Computed values

formula  space group  case  method  result  observed
Ag4CuNiGe2  Pmm2  -  PBE  V/N 16.1 A^3/atom  -
RbAu₃PI  P3m1  -  SCAN  calculated min. direct gap 0.616 eV  -
rock-salt VC  -  -  PBE  V/N 9.0 A^3/atom  volume 9.14 Å³/atom (diffraction)
MnFePt₂  I-4m2  -  PBEsol  total magnetic moment per atom 0.12 μB/atom  -
Zr₂VC  P6₃/mmc  -  PBE  total magnetic moment per atom 0.28 μB/atom  -
In₂GaSbAs₄  I-4  lattice fixed to that of In₂GaAlAs₄  rev-vdW-DF2  electronic density of states near the Fermi level (within about 0.2 eV) 0.319 states/eV per atom  -
TiGaP  P-62m  -  PBEsol  V/N 15.0 A^3/atom  -
LuCuSn  P6₃mc  -0.8% biaxial strain parallel to (10-10)  PBEsol  electronic density of states near the Fermi level (within about 0.2 eV) 0.160 states/eV per atom; total energy per atom referenced to zero strain 1.585 meV per atom; average in-plane stress (σxx + σyy)/2 (tensile > 0) -1.395 GPa  -